Calculated properties

Within PBE, monoclinic iron cobalt boride (Fe3CoB4) in Pm (-2.25% (001) biaxial strain) is found to have a density of states within about 0.2 eV of the Fermi level of 0.623 states/eV per atom, a spin polarisation near the Fermi level of -68.90 %, a largest spin moment on one atom of 1.341 μB and a mean in-plane stress, positive in tension of -10.78 GPa. A-type Lu2O3 in P-3m1 (+0.75% biaxial strain in the (0001) plane) was studied in PBEsol, where its lowest optical phonon at the zone centre (negative if imaginary) equals 101.1 cm⁻¹. Within rVV10, hexagonal BP in P63/mmc is found to have an elastic constant C44 of 6.08 GPa and a Poisson's ratio (Hill average) of 0.230. When BP (F-43m) is measured, the Poisson's ratio is 0.19. Ba2SrTi3O9 in Cmmm (-1.2% uniaxial strain along [100]) was studied in rigid-ion Morse (force field), where its volume equals 12.5 Å³ per atom. LaYO3 in P-3m1 was studied in GW (G0W0 from PBEsol), where its calculated smallest direct gap equals 5.459 eV. Within PBE, orthorhombic calcium zirconium titanium oxide (Ca2ZrTiO6) in Pmm2 is found to have an energy of formation of -3.15 eV per atom. Within PBE, hexagonal zirconium aluminum antimonide (Zr10Al3Sb3) in P-62m (+1.2% (0001) biaxial strain) is found to have a volume of 22.2 Å³ per atom. orthorhombic potassium bismuth titanium oxide (KBiTi2O6) in Amm2 was studied in PBE, where its calculated smallest direct gap equals 2.840 eV. As measured, K0.5Bi0.5TiO3 (alloy, P4mm) has an optical gap of 3.01 eV (ceramic, direct-gap Tauc plot, UV-visible Tauc plot). orthorhombic barium zirconium titanium oxide (Ba2ZrTiO6) in Pmm2 (+1% (010) biaxial strain) was studied in MACE-MPA-0 (machine-learned potential), where its energy relative to the unstrained cell equals 2.069 meV/atom and its mean in-plane stress, positive in tension equals 2.227 GPa. Within MACE-MPA-0 (machine-learned potential), rhombohedral lanthanum bismuth aluminum oxide (LaBiAl2O6) in R32 (-1% (0001) biaxial strain) is found to have an energy relative to the unstrained cell of 2.918 meV/atom and a mean in-plane stress, positive in tension of -4.240 GPa. orthorhombic intermetallic RhCo11 in Pmm2 (+1.5% (100) biaxial strain) was studied in MACE-MPA-0 (machine-learned potential), where its energy relative to the unstrained cell equals 5.674 meV/atom and its mean in-plane stress, positive in tension equals 5.292 GPa. hexagonal intermetallic NiAg in P-6m2 was studied in PET-OMat-S (machine-learned potential), where its energy of formation equals 0.28 eV per atom. Mo2WSe9 in P-3m1 was studied in r²SCAN, where its density of states within about 0.4 eV of the Fermi level equals 0.763 states/eV per atom. rhombohedral hafnium zirconium titanium nitride (HfZrTi2N4) in R3m (+1% (0001) biaxial strain) was studied in PET-OMAD-S (machine-learned potential), where its volume equals 10.6 Å³ per atom. Within PBEsol, Na2GeO3 in Cmc21 (at 5 GPa) is found to have a hole mass (harmonic mean over directions) of 3.047 m_e. orthorhombic HfK4CO6 in Imm2 was studied in CHGNet 0.3.0 (machine-learned potential), where its bulk modulus equals 35 GPa. Within PBE, trigonal cadmium mercury zinc sulfide (CdHgZn2S4) in P3m1 ((0001) biaxial strain, ε∥ = -3%, ε⊥ = 0) is found to have a lowest optical phonon at the zone centre (negative if imaginary) of 21.30 cm⁻¹. Within PBE, tetragonal titanium niobium nitride (TiNb2N3) in I4/mmm (-2% strain applied along the [110] axis) is found to have a volume of 10.3 Å³ per atom. Within PBEsol, L10 FeNi in P4/mmm (-0.75% (001) biaxial strain) is found to have a density of states within about 0.2 eV of the Fermi level of 0.631 states/eV per atom, a mean Fermi velocity of 4.629 10⁵ m/s, a spin polarisation near the Fermi level of -27.83 %, a largest spin moment on one atom of 2.534 μB, an energy relative to the unstrained cell of 1.386 meV/atom and a mean in-plane stress, positive in tension of -2.103 GPa. Experimentally, unstrained FeNi (alloy, Fm-3m) has an ordered moment of 2.6 μB (for Fe, neutron diffuse scattering). monoclinic tantalum niobium vanadium carbide (Ta5NbV2C8) in P2/m (+0.5% strain applied along the [100] axis) was studied in PET-MAD-S 1.6 (machine-learned potential), where its energy relative to the unstrained cell equals 0.278 meV/atom and its uniaxial stress, positive in tension equals 1.682 GPa. Within PBEsol, tetragonal cadmium tin oxide (CdSnO2) in P4mm (remark: doubtful: the cell is unstable against strain in DFT) is found to have an elastic constant C11 of 46.47 GPa, an elastic constant C12 of 57.16 GPa, an elastic constant C13 of 12.19 GPa, an elastic constant C33 of 27.52 GPa and an elastic constant C44 of -25.24 GPa. Within PBE, rhombohedral ruthenium aluminum boride (RuAl2B6) in R-3m (ordering with R-3m symmetry, 58% of pairs unlike) is found to have a volume of 8.6 Å³ per atom. orthorhombic erbium iron boride (ErFeB4) in Pbam was studied in PBE, where its lattice constant a equals 5.862 Å, its lattice constant b equals 11.34 Å and its lattice constant c equals 3.351 Å. When ErFeB4 (Pbam) is measured, a = 5.876, b = 11.37, c = 3.382 Å (polycrystal, powder X-ray diffraction, on the paper's own axes). trigonal Ge3Si in P3m1 (+1.5% (0001) biaxial strain) was studied in PET-OMat-S (machine-learned potential), where its energy relative to the unstrained cell equals 4.950 meV/atom and its mean in-plane stress, positive in tension equals 2.240 GPa.